First-principles data

When orthorhombic YSc₂AlN₄ (space group No. 47) is calculated with PBE+D2, the volume is 11.5 Å³/atom.

We ran PBE on zincblende GaAs and found that its volume is 23.7 Å³/atom. When it is measured, the volume is 22.59 Å³/atom (diffraction).

When SnSiGe2 (space group I-42d) is calculated with PBE, the volume is 25.6 Å³/atom.

We ran MACE-MPA-0 (machine-learned potential) on monoclinic ordered Sn₀.₂₅Si₀.₂₅Ge₀.₅O₂ (space group No. 5) and found that its volume is 16.9 Å³/atom.

When trigonal Pr₂O₃ (space group No. 164) is calculated with SevenNet-l3i5 (machine-learned potential), the volume is 16.2 Å³/atom. Measurements on Pr2O3 (P321) find a volume of 15.40 Å³/atom (diffraction).

We ran PBEsol on orthorhombic Sn₄SiCGe₄ (space group No. 44) and found that its volume is 23.8 Å³/atom.

We ran MACE-MPA-0+D3(BJ) (machine-learned potential) on orthorhombic ordered GaP₀.₅Sb₀.₅ (space group No. 31) and found that its volume is 24.3 Å³/atom.

We ran SevenNet-0 (machine-learned potential) on tetragonal K₃PtO₂ (space group No. 136) and found that its volume is 22.8 Å³/atom.

We ran PBE on Sn3SiO8 (space group Cmmm) and found that its volume is 11.3 Å³/atom.

When cubic WS₃ (space group No. 221) is calculated with PBEsol, the volume is 25.0 Å³/atom.

When orthorhombic TaNb₂Sb (space group No. 40) is calculated with LAK, the volume is 19.3 Å³/atom.

We ran PBE on cubic NiTi₂ (space group No. 225) and found that its volume is 16.6 Å³/atom. As measured, NiTi2 (Fd-3m) has a volume of 15.11 Å³/atom (diffraction).

We ran MACE-MPA-0+D3(BJ) (machine-learned potential) on t-ZrO₂ and found that its volume is 11.5 Å³/atom. When it is measured, the volume is 11.16 Å³/atom (diffraction).

When alpha-quartz SiO2 (space group P3121) is calculated with rigid-ion Morse (force field), the volume is 12.7 Å³/atom. Experiment gives it a volume of 12.57 Å³/atom (diffraction).

We ran PET-OMat-S (machine-learned potential) on hexagonal ZrTi₂ (space group No. 191) and found that its volume is 19.4 Å³/atom.

When LaCo4Ni (space group Cmmm) is calculated with MACE-MPA-0 (machine-learned potential), the volume is 14.6 Å³/atom.